## InB3N2Sb2 [Pmm2]
DFT (LDA) results
density of states within about 0.2 eV of the Fermi level: 0.135 states/eV per atom

## SnSi4Ge4C [Cm], +1.5% biaxial strain in the (100) plane
r²SCAN+SOC results
volume: 20.4 Å³ per atom

## Al2ZnSe4 [R-3m]
r²SCAN+D3(BJ) results
volume: 23.2 Å³ per atom
measured: Al2ZnSe4 (I-4): volume = 23.58 Å³/atom (diffraction)

## HgZn7Se7Te [P3m1]
PET-OMAD-S (machine-learned potential) results
volume: 23.8 Å³ per atom

## ZrGeO4 [P4/nbm], +1% biaxial strain in the (001) plane
AK13 results
remark: doubtful
hole mass (harmonic mean over directions): 2.662 m_e

## FeRuP4 [P2/m], +2% biaxial strain in the (001) plane
DFT-PBEsol results
energy relative to the unstrained cell: 15.15 meV/atom
mean in-plane stress, positive in tension: 8.829 GPa

## PbSbAsO6 [P312]
DFT-r2SCAN results
bulk modulus: 119 GPa

## O [Cmcm], started as Cmcm
HSE06+D3(BJ) results
remark: doubtful: it relaxed to a cell whose proportions differ from the given one's by over 8%
calculated smallest direct gap: 2.343 eV

## GaSCl [R3m]
HSE06+D3 results
volume: 23.9 Å³ per atom

## RhFeTi4 [P4/mmm], -1% uniaxial strain along [110]
DFT-PBEsol results
volume: 14.3 Å³ per atom

## AgPt3 [Pmm2]
SevenNet-l3i5 (machine-learned potential) results
volume: 16.2 Å³ per atom
measured: AgPt3 (Pm-3m): volume = 14.83 Å³/atom (diffraction)

## Al5Cu3Ru [I-4m2], -2.4% uniaxial strain along [100]
DFT-r2SCAN results
lattice constant c: 17.81 Å
density: 5.132 g/cm³
mean distance to the nearest neighbour: 2.419 Å
shortest distance from Al to its first shell of neighbours: 2.393 Å
longest distance from Al to its first shell of neighbours: 3.100 Å
mean transverse strain: 0.928 %

## MnAl2Mg2S6 [C2/m]
DFT-PBEsol results
remark: doubtful
hole mass (harmonic mean over directions): 1.328 m_e

## HoAs2O4Cl [P4/mmm]
DFT-HSE06 results
net magnetic moment: 0.50 μB per atom

## V2Ag2MgBaO8 [P-3], +0.8% uniaxial strain along [0001]
DFT-HSE06 results
calculated smallest direct gap: 4.647 eV

## Sn2Cu4Te5S [Cm]
MACE-MPA-0 (machine-learned potential) results
volume: 28.0 Å³ per atom

## Sn2Se3Te [P-6m2], on the lattice of Ti2Se3Te
rev-vdW-DF2 results
density of states within about 0.4 eV of the Fermi level: 0.599 states/eV per atom

## Al5N4As [R-3m]
DFT-r2SCAN results
bulk modulus: 170 GPa

## Ga2Ir3Sr [P6/mmm], +3.38% shear strain between [1-100] and [11-20]
SG4 results
remark: doubtful
density of states within about 0.2 eV of the Fermi level: 0.538 states/eV per atom

## HfTiSn2Se2Te6 [P1]
HSE06+D3(BJ) results
remark: doubtful: it includes the strain energy of another functional's geometry
formation energy: -0.54 eV per atom

## MnW2Ti [P4/nmm]
LAK results
formation energy: 0.11 eV per atom

## WVTa4 [Pmmm]
DFT-HSE06 results
density of states within about 0.4 eV of the Fermi level: 0.983 states/eV per atom

## BaPtZnGa2 [I-4m2]
DFT-PBEsol results
density of states within about 0.2 eV of the Fermi level: 0.641 states/eV per atom

## Hg4CdSeTe4 [Imm2]
Stillinger-Weber (force field) results
lowest optical phonon at the zone centre (negative if imaginary): 31.14 cm⁻¹